First-principles data

[rev-vdW-DF2] N (No. 194): calculated band gap = 6.90 eV; vs experimental value: N2 (Pa-3): optical gap = 8.5 eV (film, 6 K, VUV absorption)